DFT results

According to PBE+rVV10L, δ-MoN (P63mc) (-1% biaxial strain in the (0001) plane) has a DOS within ~0.4 eV of EF of 0.417 states/eV per atom.
According to PBE, PbAs2Nb2O9 (I4/mmm) has a length of lattice vector a of 4.086 Å, a c of 21.62 Å, a volumetric mass density of 6.320 g/cm^3 and a mean nearest-neighbour distance of 2.036 Å.
According to LDA, Ru2AsSe (Pmm2) has a formation enthalpy of 0.08 eV per atom.
According to vdW-DF, Pb4Sn3Se7 (R-3m) (-2% (0001) biaxial strain) has a mean atomic volume of 30.7 A^3/atom.
At the LAK level, TaAg3 (Pm-3m) (+1.5% strain applied along the [111] axis) shows a DOS within ~0.2 eV of EF of 1.635 states/eV per atom.
At the r2SCAN level, CuAuTe (Cmcm) shows a DOS within ~0.2 eV of EF of 0.221 states/eV per atom.
At the PBEsol level, PbIn2O4 (Ama2) shows a calculated Eg (direct) of 2.464 eV.
At the MACE-MPA-0 (machine-learned potential) level, WMoRu6 (P-6m2) shows an isotropic shear modulus μ (Hill approximation) of 161.8 GPa, a polycrystalline Young's modulus (Hill) of 416.0 GPa, an elastic stiffness constant C11 of 539.3 GPa, an elastic stiffness constant C12 of 186.0 GPa, an elastic stiffness constant C13 of 212.1 GPa and an elastic stiffness constant C33 of 620.2 GPa.
According to r2SCAN, Ti3MoSi8 (Amm2) has a formation enthalpy of -0.43 eV per atom.
According to PBE, RhCu (Pm-3m) (at 12 GPa) has a mean atomic volume of 12.4 A^3/atom.
According to PET-OMat-S (machine-learned potential), Pt3Hg3Ga2 (Pm) has a formation enthalpy of -0.18 eV per atom.
As measured, C (Fd-3m) has a smallest direct gap of 7.06 eV (extrapolated to 0 K, by spectroscopic ellipsometry, on type IIa diamond, or 7.14 eV by another analysis of the spectra). According to GW (G₀W₀@PBE), C (Fd-3m) (-0.5% strain applied along the [110] axis) has a calculated Eg (direct) of 7.261 eV.
According to PBEsol, Mg7ZnS8 (Cmmm) (remark: without LO-TO splitting) has a highest-frequency Γ mode without LO–TO splitting of 356 cm^-1.
According to LDA, a sheet of Pb2SSe (remark: doubtful) has an IP of 4.61 eV.
According to PBEsol, a sheet of SnSSe has a length of lattice vector a of 3.720 Å, a mean nearest-neighbour distance of 2.623 Å, a separation of the outermost nuclei along the surface normal of 3.061 Å, a shortest Se–neighbor distance in the first coordination shell of 2.682 Å and a maximum first-shell bond length around selenium of 2.682 Å.
At the PBE level, GeSi3O8 (C2/m) (-0.5% (001) biaxial strain) shows a harmonic average of the effective mass of holes over crystal directions of 1.320 mₑ.
According to LDA, Cu2InAlO4 (C2/m) (uniaxial ε_[100] = +1%, ε⊥ = 0) has a calculated Eg (direct) of 1.135 eV.
At the HSE06 level, a sheet of CdTiCl6 (biaxial strain ε∥ = +0.8%) shows a calculated bandgap energy of 3.37 eV.
At the r2SCAN level, FeCoPt2B4 (Pm) (at the lattice parameters of FeCoNi2B4) shows a DOS within ~0.2 eV of EF of 0.286 states/eV per atom.
At the PBE level, Ta2WMo2C5 (P3m1) shows a DOS within ~0.2 eV of EF of 0.406 states/eV per atom.
At the PBE level, VW (Cmmm) (+2% (001) biaxial strain) shows a DOS at the Fermi level of 0.893 states/eV per atom, a mean carrier speed at the Fermi energy of 5.003 10⁵ m/s and an average in-plane stress (tensile positive) of 7.067 GPa.
At the PET-MAD-S 1.6 (machine-learned potential) level, HfZrCN (P4/mmm) shows a mean atomic volume of 12.3 A^3/atom.
According to WC, PbGa4 (P4/nbm) has a DOS within ~0.2 eV of EF of 0.450 states/eV per atom.
According to LDA, BeBrCl (Pbam) has a harmonic average of the effective mass of holes over crystal directions of 1.603 mₑ.